First-principles data

BBiO₃ (P2₁2₁2₁)
functional: r²SCAN
mean atomic volume: 13.0 Å^3/atom
measured: BBiO3 (P21/c): volume = 13.07 Å³/atom (diffraction)

AsInS₄ (I4̄)
functional: r2SCAN+rVV10
calculated density: 3.48 g/cm³
energy above the lowest-energy combination of other phases: 84 meV atom⁻¹
cohesive energy: 3.31 eV/atom